DFT results

* Tl2ClBr [P4/mmm]: HSEsol theoretical smallest valence-to-conduction band gap at the same k-point 2.521 eV
* rock salt aluminum nitride, at a pressure of 6 GPa: GW (G₀W₀@PBE) theoretical smallest valence-to-conduction band gap at the same k-point 7.535 eV [expt.: AlN (F-43m): smallest direct gap = 5.93 eV (film, spectroscopic ellipsometry)]
* La4LuSc3O12 [P-1], +1.5% shear strain between [010] and [100]: PBE0 theoretical smallest valence-to-conduction band gap at the same k-point 6.619 eV
* phenacite-type germanium nitride, +1% (0001) biaxial strain: GGA-PBE theoretical smallest valence-to-conduction band gap at the same k-point 1.927 eV
* SnBiSbTe₄, nanosheet, uniaxial strain of +3% in the sheet plane, transverse to the shortest primitive vector, no Poisson relaxation: DFT-LDA theoretical smallest valence-to-conduction band gap at the same k-point 0.796 eV
* orthorhombic ordered Hf₀.₇₅Zr₀.₂₅O₂ [Pmm2]: PBE0@PBE theoretical smallest valence-to-conduction band gap at the same k-point 7.181 eV
* diamond (carbon), -1% (001) biaxial strain: RPBE theoretical smallest valence-to-conduction band gap at the same k-point 5.560 eV [expt.: unstrained C (diamond, Fd-3m): smallest direct gap = 7.4 eV (300 K)]
* orthorhombic Cu₂CdSnTe₂S₂ [Fmm2]: r²SCAN (remark: doubtful: the gap is so narrow that the bands may be crossed or inverted) theoretical smallest valence-to-conduction band gap at the same k-point 0.034 eV